ordered Ba0.5Sr0.5HfO3 (P4/mmm) by LDA => theoretical energy gap 3.48 eV
germanium monoselenide, 2D sheet, +2.4% uniaxial strain along the shortest lattice vector by HSE06@PBE => valence band maximum below the vacuum level 4.58 eV
HfTi2Sr3O9 (P4/mmm) by GGA-PBE => theoretical energy gap 1.75 eV
InScC3N6 (R3c) by MACE-MPA-0 (machine-learned potential) => G_H 28.31 GPa, E_VRH 75.52 GPa, c11 78.18 GPa, c12 43.56 GPa, c13 64.93 GPa, c33 313.8 GPa
Au4InSn (R3) by GGA-PBEsol => DOS near E_F (about ±0.2 eV) 0.295 states/eV per atom
Mn3SSe2 (C2/m) by HSE => theoretical energy gap 2.41 eV
SnSiO4 (C2221) by r²SCAN => G_H 16.64 GPa, E_VRH 33.56 GPa, frequency of the highest optical mode at Γ in the computed cell 1064 cm-1
Cd3Se2Te (Imm2) by HSE06@PBE => theoretical smallest valence-to-conduction band gap at the same k-point 1.110 eV
α-lithia by PBE+D4 => c44 59.26 GPa, isotropic Poisson ratio (VRH) 0.162, longitudinal wave velocity of the polycrystalline aggregate 9.315 km s⁻¹, v_t (polycrystal) 5.915 km s⁻¹, Debye temperature from elastic wave velocities 964.8 K; vs expt.: C44 = 59 GPa (300 K, inelastic neutron scattering)
Ga2CS (P3m1), biaxially strained by +1.2% in the (10-10) plane by PET-MAD-S 1.6 (machine-learned potential) (remark: without LO-TO splitting) => highest-frequency Γ mode without LO–TO splitting 632 cm-1
ordered PbS0.2Te0.8 (I4/mmm) by vdW-DF-C09 => atomic volume 32.5 Å^3/atom
NbZrPb2O6 (R3m) by GGA-PBEsol => DOS near E_F (about ±0.2 eV) 0.377 states/eV per atom, structural energy difference relative to the Fm-3m form -5.15 meV/atom
Ba2Bi2O2Se3 (C2/m), -0.75% uniaxial strain along [010] by GGA-PBEsol => maximum first-shell bond length around barium 2.625 Å, mean transverse normal strain 0.218 %
ordered Cd0.5Zn0.5Se0.5Te0.5 (P3m1), -3% axial strain in the [1-100] direction by PET-MAD-S 1.6 (machine-learned potential) (remark: without LO-TO splitting) => highest-frequency Γ mode without LO–TO splitting 203 cm-1
WMoP2I2 (Pmc21), -3% biaxial strain in the (010) plane by rev-vdW-DF2 => theoretical energy gap 0.00 eV
Cu2NiCo (Pmm2) by GGA-PBE => total magnetic moment per atom 0.51 μB per atom
Y2InN3 (P-3m1) by HSEsol => theoretical energy gap 2.28 eV
δ′-niobium mononitride, under 15 GPa pressure by GGA-PBEsol => theoretical energy gap 0.00 eV; vs expt.: NbN (δ, cubic, Fm-3m) at ambient pressure: band gap = 0 eV (a metal, no gap)
ordered Hf0.5Zr0.5Se2, 2D sheet, +2.4% in-plane uniaxial strain perpendicular to the shortest lattice vector, other dimensions fixed by GGA-PBE => hole effective mass (harmonic mean over directions) 0.171 m₀
Pt2Pd2Fe3Mn (P4mm), -3.6% strain along [001], no Poisson relaxation by GGA-PBE => mean nearest-neighbour (NN) spacing 2.645 Å, shortest center-to-vertex distance in the Pd coordination polyhedron 2.630 Å, maximum first-shell bond length around palladium 2.756 Å
L10 VPt by MACE-MPA-0 (machine-learned potential) => atomic volume 14.3 Å^3/atom; vs expt.: volume = 14.08 Å³/atom (diffraction)
α-manganese monoarsenide (P63/mmc) by GGA-PBE => atomic volume 16.1 Å^3/atom; vs expt.: MnAs (Pnma): volume = 16.73 Å³/atom (diffraction)
Sb2Se2Te, sheet, -1.5% biaxial strain in its plane by GGA-PBE (remark: doubtful) => conduction band minimum below the vacuum level 4.60 eV
ordered Hf0.25Ti0.75O2 (Cm), biaxially strained by +3.6% in the (001) plane by GFN1-xTB (tight binding) => electron band mass 2.71 m₀
NbWO5 (I4mm), at 3 GPa by GGA-PBEsol => DOS near E_F (about ±0.2 eV) 0.264 states/eV per atom
β-elemental tin, biaxially strained by -1.5% in the (001) plane by GGA-PBE => DOS near E_F (about ±0.2 eV) 0.488 states/eV per atom, average Fermi velocity 12.30 10⁵ m/s, energy relative to the unstrained structure 3.677 meV/atom, ⟨σ_∥⟩ (tension positive) -1.611 GPa
Co4MgGe6 (I-42m) by GGA-PBE => atomic volume 15.0 Å^3/atom
CuCrS2 (R-3m) by GGA-PBEsol => electron band mass 0.80 m₀
Ga2InB3N6 (P3m1) by GGA-PBE => E_f -0.17 eV per atom
LiMg2Hg (Fm-3m) by rSCAN => DOS near E_F (about ±0.2 eV) 0.241 states/eV per atom, average Fermi velocity 11.62 10⁵ m/s
omega-molybdenum by GGA-PBEsol => atomic volume 15.7 Å^3/atom; vs expt.: Mo (Im-3m): volume = 15.59 Å³/atom (diffraction)
nickel by LDA => total magnetic moment per atom 0.61 μB per atom; vs expt.: saturation moment per atom = 0.61 μB (fcc)